Computed values

r²SCAN predicts that Cu-site Au (Au<sub>Cu</sub>) (4-fold site) in tetragonal Ca<sub>2</sub>MgCu<sub>3</sub>As<sub>4</sub> (calcium magnesium copper arsenide) (space group #115) (1-in-12 replacement) has a lattice constant a of 4.253 Å, a lattice constant c of 10.41 Å, a mean distance from the doped site to its 4 nearest neighbours of 2.742 Å and a change in volume per atom of 0.828 %. optB88-vdW gives trigonal In<sub>2</sub>Bi<sub>2</sub>Se<sub>5</sub> (indium bismuth selenide) (space group #164) a calculated gap between filled and empty levels of 0.000 eV. MS-PBEl gives cubic CuZnAs (copper zinc arsenide) (space group #216) (remark: doubtful: it includes the strain energy of another functional's geometry) a formation energy of -0.05 eV/atom. TM gives tetragonal La<sub>5</sub>As<sub>4</sub>S (space group #139) (remark: doubtful: it includes the strain energy of another functional's geometry) a formation energy of -1.76 eV/atom. r²SCAN+SOC predicts that the (100) surface of tetragonal NpRh<sub>2</sub>Ge<sub>2</sub> (neptunium rhodium germanide) (space group #139) (film thickness 4.0 Å) has a work function of 4.24 eV. MACE-MPA-0+D3(BJ) (machine-learned potential) predicts that the (11-20) surface of trigonal AlSnO<sub>3</sub> (aluminum tin oxide) (space group #162) (film thickness 7.5 Å) has a surface energy of 0.44 J/m2. r²SCAN+rVV10 gives a neutral vacancy on the Se sublattice (V<sub>Se</sub>) in rhombohedral ordered MgSe<sub>0.5</sub>Te<sub>0.5</sub> (space group #166) (52-atom supercell) a calculated widest gap near the Fermi level of 0.676 eV and a calculated gap between filled and empty levels of 0.676 eV. PET-MAD-S 1.6 (machine-learned potential) gives Ge-site In (In<sub>Ge</sub>) (site 5 of 8) in monoclinic Sn<sub>3</sub>Ge<sub>8</sub>Si<sub>3</sub> (space group #8) (1-in-16 replacement) a substitution energy of 0.16 eV. GGA-PBEsol predicts that hexagonal Y<sub>2</sub>CS (space group #194) has an elastic constant C44 of 75.84 GPa, a Poisson's ratio (Hill average) of 0.222, a longitudinal speed of sound in a polycrystal of 6.579 km/s, a transverse speed of sound in a polycrystal of 3.935 km/s and an elastic Debye temperature of 489.3 K. HSE gives Cu-site Ti (Ti<sub>Cu</sub>) in tetragonal CuBS<sub>2</sub> (space group #122) (dopant: Ti, 10%) a calculated widest gap near the Fermi level of 1.161 eV, a calculated gap between filled and empty levels of 0.064 eV, a net spin moment of the cell of 2.978 μB and a largest spin moment on one atom of 1.729 μB. In experiments on CuBS2 (I-42d), the optical gap is 3.61 eV (at an unstated temperature, by diffuse reflectance, on a powder). TASK predicts that tetragonal Ti-Co-Ni-Al compound Ti<sub>2</sub>Co<sub>3</sub>Ni<sub>4</sub>Al<sub>5</sub> (space group #99) has a density of states within about 0.4 eV of the Fermi level of 0.588 states/eV per atom. vdW-DF gives Li₂RuSnO₆ (100) (space group Pnn2) (4.9-Å-thick slab) a largest spin moment on one atom of 0.000 μB. r²SCAN predicts that the (110) surface of Li2CdSb (space group Fm-3m) (7.1 Å film) has a density of states within about 0.2 eV of the Fermi level of 0.299 states/eV per atom. GGA-PBEsol gives MgHfZn2 (space group Fm-3m) (remark: without LO-TO splitting) a highest zone-center phonon of 256 cm-1. optB88-vdW predicts that triclinic TiSnPt<sub>2</sub>Se<sub>8</sub> (titanium tin platinum selenide) (space group #2) has a density of states within about 0.4 eV of the Fermi level of 0.307 states/eV per atom. HSE gives the (110) surface of tetragonal CdF<sub>2</sub> (cadmium fluoride) (space group #136) (film thickness 14.5 Å) a calculated band gap of 4.47 eV. Experimentally, bulk CdF2 (Fm-3m) has a band gap of 8.0 eV (approximate). r²SCAN gives tetragonal Cs<sub>2</sub>CuBrCl<sub>6</sub> (space group #139) an electron effective mass of 0.41 m_e. GGA-PBEsol gives monoclinic CuAg<sub>3</sub>P<sub>4</sub>Se<sub>4</sub> (space group #6) a formation energy of -0.05 eV/atom. GGA-PBEsol gives a neutral Te vacancy (next to 1 V and 2 Zr) in a sheet of Zr2VTe6 (27-atom cell) a height between the outermost atoms of 3.829 Å, a mean outward shift of the defect site's first shell of neighbours of 0.284 Å and a largest shift of a host atom of 0.352 Å. TM predicts that neutral Li in an interstitial position (Li<sub>i</sub>) in rhombohedral ordered ScP<sub>0.5</sub>As<sub>0.5</sub> (space group #166) (28-atom supercell, elemental reference states) (remark: doubtful: it includes the strain energy of another functional's geometry) has a formation energy of 0.46 eV. vdW-DF2 gives the (010) surface of monoclinic MgCd<sub>5</sub>Te<sub>6</sub> (magnesium cadmium telluride) (space group #8) (film thickness 6.9 Å) (remark: doubtful: it includes the strain energy of another functional's geometry) a surface energy of 0.29 J/m2. GGA-PBEsol predicts that monoclinic Ti<sub>2</sub>RhSi<sub>2</sub> (titanium rhodium silicide) (space group #12) has a volume of 14.6 Å³/atom. HSE predicts that Pb substituting for Ag in Ba4Ag2Ga (space group R-3m) (1 in 8) has a substitution energy of -0.81 eV. GGA-PBEsol predicts that the (101) surface of YNi2Cu4 (space group I4/mmm) (11.3 Å film) has a density of states within about 0.2 eV of the Fermi level of 0.588 states/eV per atom.